Within PBE, HfZr₂SiO₈ in I4̄ (applied [001]–[100] shear of +1.5%) (remark: doubtful) is found to have a conduction-band effective mass of 2.96 m_e.
Within PBEsol, TaIrCo2 in P4/mmm is found to have an E_f of -0.42 eV/atom.
Within HSE06@PBE, a freestanding sheet of Bi₂Te₃ (bismuth telluride) (uniaxial Δa/a0 = +1%, with a the shortest lattice vector) is found to have a calculated minimum direct band gap of 1.805 eV.
Zr2GeSiS2 in P-4m2 was studied in PET-OMat-S (machine-learned potential), where its elastic modulus C44 equals 80.63 GPa, its Voigt-Reuss-Hill Poisson ratio ν_VRH equals 0.214, its polycrystalline longitudinal sound velocity equals 6.515 km/s, its polycrystalline transverse sound velocity equals 3.929 km/s and its θD^el equals 498.1 K.
TlReS₄ in I4₁/amd (keeping the CsReS₄ lattice) was studied in PBE, where its calculated minimum direct band gap equals 1.284 eV.
Within PBE, GeSiO4 in C2221 (+3.6% shear strain between [010] and [100]) (remark: doubtful) is found to have a distance from germanium to the closest atom in its first coordination shell of 1.767 angstrom and a longest Ge–X distance (X = first-shell neighbor) of 1.771 angstrom.
W₂MoSi₆ in C222 ((010) in-plane biaxial strain of -3%) was studied in PBEsol (remark: without LO-TO splitting), where its highest Γ-point phonon frequency equals 470 cm^-1.
GaAlN2 in P3m1 (+1.5% uniaxial strain along [1-100]) was studied in PET-OMat-S+D3(BJ) (machine-learned potential), where its volume per atom equals 11.0 Å³/atom.
Within MACE-MPA-0 (machine-learned potential), TiTaNbCo₉ in P4mm is found to have a B0 of 216 GPa.
KTi₂CP in P4mm was studied in MACE-MPA-0 (machine-learned potential), where its elastic modulus C44 equals 9.29 GPa.
RhCo in Imma was studied in PBEsol, where its magnetization M equals 0.95 μB per atom.
Within MEAM (force field), 9R lithium in R3̄m (+2% strain along the [0001] axis, no transverse cell relaxation) (remark: without LO-TO splitting) is found to have a highest Γ-point phonon frequency of 219 cm^-1.
A sheet of ZnIn2S4 (-1.2% biaxial strain in its plane) was studied in PBE, where its frequency of the lowest Γ-point optical mode (negative values denote imaginary frequencies) equals 19.52 cm^-1.
Within PBE, CaF2-type nickel disilicide is found to have a volume per atom of 13.5 Å³/atom. Measurements on it find a volume of 13.17 Å³/atom (diffraction).
Within PET-OMAD-S+D3(BJ) (machine-learned potential), Pb₂HfTiO₆ in I4mm ((100) in-plane biaxial strain of -1%) is found to have an E(ε) − E(0) of 2.113 meV atom⁻¹ and an average in-plane stress (σxx + σyy)/2 (tensile > 0) of -2.644 GPa.
LaB₂ in P6/mmm ((112̄0) in-plane biaxial strain of +3%) was studied in optB88-vdW, where its calculated E_gap equals 0.00 eV.